Calculated properties

Cs2K2SnGeF12 in C2, No. 5
functional: DFT (PBEsol)
volume: 21.8 Å³ per atom

TaAu2Cu in P4mm, No. 99
functional: r2SCAN meta-GGA
volume: 16.1 Å³ per atom

Zr4C2NO in Cmmm, No. 65
functional: SevenNet-0 (machine-learned potential)
volume: 12.8 Å³ per atom

CsRb2Ag3Sb2 in R-3m
functional: PBEsol+D3
volume: 32.1 Å³ per atom

LiBaSb in P4/nmm
functional: r2SCAN meta-GGA
volume: 31.2 Å³ per atom
experiment: LiBaSb (P63/mmc): volume 31.22 Å³/atom (293 K, diffraction)

Ba2N6BrCl in Pm, No. 6
functional: DFT (PBEsol)
volume: 19.3 Å³ per atom

ZnCdHgO3 in C2/m, No. 12
functional: BEEF-vdW
volume: 14.2 Å³ per atom

La8As5S3 in R-3m, No. 166
functional: HSE06 hybrid DFT
volume: 27.9 Å³ per atom

NbV5Ni2 in P-4m2, No. 115
functional: DFT (PBEsol)
volume: 12.9 Å³ per atom

BaS6 in C2/c, No. 15
functional: OFR2
volume: 25.8 Å³ per atom

Gd3YCu2O8 in Amm2, No. 38
functional: DFT (PBEsol)
volume: 12.4 Å³ per atom

W3Ta2NbPt6 in C2/m, No. 12
functional: PET-OMat-S (machine-learned potential)
volume: 16.0 Å³ per atom

LiNbIrAl in F-43m, No. 216
functional: r2SCAN meta-GGA
volume: 14.5 Å³ per atom

Y5CS5 in C2/m
functional: DFT (PBEsol)
volume: 21.3 Å³ per atom

ZrPt4HgAu3 in Fmm2, No. 42
functional: DFT (PBEsol)
volume: 16.6 Å³ per atom

Al5N2PSb2 in Imm2, No. 44
functional: DFT (PBEsol)
volume: 16.8 Å³ per atom